Calculated properties

| Crystal | Space group | Case | Theory | Remark | Result | lab value |
|---|---|---|---|---|---|---|
| chalcopyrite AgInTe2 | - | - | DFT-r2SCAN | - | volume 34 Å^3/atom | volume = 33.02 Å³/atom (diffraction) |
| Mg2CdSe3 | Cmc21 | - | Meep, on r2SCAN with the gap of HSE06 | - | wire-grid polarization extinction ratio (PER) at 193 nm 34.0 dB; optical transmittance of the wire grid at a wavelength of 193 nm 25 % | - |
| IrPTe | Pbca, orthorhombic | - | HSE06+D3 | - | volume 18 Å^3/atom | - |
| Ti3GaN | Cmcm | - | phonons alone in PBEsol, at 300 K | - | 300 K mean free path of conduction electrons 4.9 nm | - |
| InTa2Se4 | Imm2, orthorhombic | - | r2SCAN+rVV10 | - | enthalpy of formation -0.8 eV atom⁻¹ | - |
| ZrNbSi | Pnma, orthorhombic | - | DFT-r2SCAN | - | phonon-limited resistivity at 300 K along the most conductive direction (r2SCAN) 24.61 μΩ cm | - |
| LiEr4Ge4 | Pnma, orthorhombic | - | r2SCAN, harmonic | - | 1D u_rms(Ge) at 298 K (r2SCAN) 0.0837 Å | - |
| Rb2SnAs2O6 | P-3m1, trigonal | - | r2SCAN+rVV10 | - | theoretical energy band gap 3.3 eV | - |
| InGa3Se4 | P63mc | - | phonons at Γ and the response to a field (r2SCAN) | - | AMSET input static dielectric constant ε0 8.7; effective polar phonon energy 29 meV | - |
| TlScCr2O8 | P-3m1, trigonal | - | r2SCAN+U | - | volume 17 Å^3/atom | - |
| SrTm2O4 | Pnma, orthorhombic | - | harmonic phonons in HSE06 (as a correction to r2SCAN's) | - | HSE06 mean phonon frequency ⟨ω⟩ 283 cm-1; vibrational zero-point energy (ZPE) with the HSE06 hybrid functional 52.6 meV per atom; wavenumber of the softest cell-doubling phonon with the HSE06 hybrid functional (negative when imaginary) 39 cm-1; upper limit of the phonon spectrum calculated with HSE06 631 cm-1; HSE06 rms displacement of O along one axis at 0 K 0.0558 Å; average O force constant calculated with the HSE06 hybrid functional 154 N/m | - |
| PaOI2 | R3m | - | DFT-HSE06 | - | theoretical energy band gap 1.5 eV | - |
| TaBO4 | I41/amd, tetragonal | - | Boltzmann equation in the hybrid HSE06 | - | off-diagonal fraction κOD/κL at 300 K from phonon Boltzmann transport at the HSE06 level 0.94 %; highest-to-lowest directional ratio of lattice thermal conductivity κl at 300 K obtained by solving the BTE with HSE06 1.24; lattice contribution to the thermal conductivity at 300 K, minimized over direction (Boltzmann equation, HSE06 hybrid functional) 44.81 W/m·K; phonon ⟨Γ/ω⟩ at 300 K (HSE06, BTE) 0.62 %; average lattice thermal conductivity at 300 K (HSE06) 48.46 W/m·K | - |
| Ba2ThSe4 | Pbam, orthorhombic | - | DD-RSH-CAM with spin-orbit coupling | - | theoretical DD-RSH-CAM minimum direct gap minus fundamental gap 0.00 eV | - |
| Ca3ScPd4 | P4/mmm, tetragonal | - | DFT-r2SCAN | - | B0 70 GPa | - |
| Cs2TeO4 | Pnma, orthorhombic | - | r2SCANh | without LO-TO splitting | highest Γ-point phonon frequency 830 cm-1 | - |
| Mg2Cd2TeSe3 | C2, monoclinic | (210) surface plane | r2SCAN+rVV10 | - | surface formation energy 0.5 J/m2 | - |
| Ti3GaC4 | Pm-3m, cubic | (221) surface plane | DFT-r2SCAN | - | surface formation energy 1.4 J/m2 | - |
| Ag2GeSeS2 | Cmc21 | - | ensemble Monte Carlo (on r2SCAN's valleys corrected by HSE06) | - | electron velocity roll-off from the peak field Ep to 2E_p 28 %; maximum electron drift velocity 1.535 10⁷ cm/s; applied field needed to bring electrons to 90% of their highest drift velocity 19 kV/cm; μe along the field (Monte Carlo) 1000 cm2/V·s; threshold field Eth for peak electron velocity 28 kV/cm; average electron energy at 100 kV/cm 0.562 eV | - |
| CaAlSiO4F | C2/c | - | DFT-r2SCAN | - | enthalpy of formation -3.4 eV atom⁻¹ | formation enthalpy = -2728 kJ/mol (298.15 K, thermodynamic retrieval using the calorimetric entropy) |
| Ca2AlPN4 | P21/m, monoclinic | - | DFT-r2SCAN | - | phononic thermal conductivity κph parallel to the crystallographic a axis at 300 K from the BTE at the r2SCAN level 16.69 W/m·K; r2SCAN lattice thermal conductivity κL in the b direction at 300 K from the phonon Boltzmann equation 15.48 W/m·K; r2SCAN BTE lattice thermal conductivity along c at 300 K 10.95 W/m·K; mean free path above which phonons carry half of the heat at 300 K (Boltzmann transport, r²SCAN) 39.3 nm; average lattice thermal conductivity κL at 300 K without isotope scattering (Boltzmann transport equation, r2SCAN) 14.41 W/m·K; 4-phonon to total scattering rate ratio for heat-carrying modes (phonon BTE, r2SCAN, 300 K) 10.6 % | - |
| HgSbP | P3m1, trigonal | - | r2SCAN+rVV10 | - | volume 24 Å^3/atom | - |
| Gd3Sc2Ga3O12 | Ia-3d, cubic | - | DFT-r2SCAN | - | density 6.43 g/cm³; energy above the convex hull of competing phases -32 meV per atom; cohesive energy (E_coh) 6.36 eV atom⁻¹ | density = 6.46 g/cm³ (garnet, single crystal) |
| MnCr3V4O16 | P2/m | - | r2SCAN+U | - | density 4.01 g/cm³; energy above the convex hull of competing phases 10 meV per atom | - |